Computed values

crystal  space group  functional  remark  result  observed
TiMo  Cmmm  AM05  -  electronic density of states near the Fermi level (within about 0.2 eV) 1.163 states/eV per atom; mean Fermi velocity ⟨v<sub>F</sub>⟩ 4.567 10⁵ m/s  -
InGa<sub>4</sub>N<sub>5</sub>  R3m  PBEsol  doubtful: it includes the strain energy of another functional's geometry  formation enthalpy -0.44 eV per atom  -
K<sub>3</sub>CoV<sub>2</sub>O<sub>8</sub>  C2/m  r²SCAN  -  net magnetic moment μ 0.28 μ_B/atom  -
beta-Si3N4  P63/m  LAK  doubtful: it includes the strain energy of another functional's geometry  formation enthalpy -1.28 eV per atom  formation enthalpy -828 kJ/mol (powder, 298.15 K, fluorine combustion calorimetry)